Simulation summary

1. orthorhombic PbRbIBr2 (Cmc21): DFT-r2SCAN theoretical min. direct gap 3.170 eV
2. rhombohedral PdF3 (palladium(II) hexafluoropalladate(IV)) (R-3c), under biaxial strain of +1.2% in the (10-10) plane: PET-OMat-S (machine-learned potential) volume 14.0 A^3/atom [measured: unstrained PdF3 (R-3c): volume = 12.78 Å³/atom (diffraction)]
3. orthorhombic Cu4Y3Ge4 (Immm), -1.5% strain applied along the [001] axis: DFT-HSE06 volume 17.5 A^3/atom
4. trigonal Ti2HfC2 (P3m1): PET-OMat-S (machine-learned potential) ΔHf -0.72 eV/atom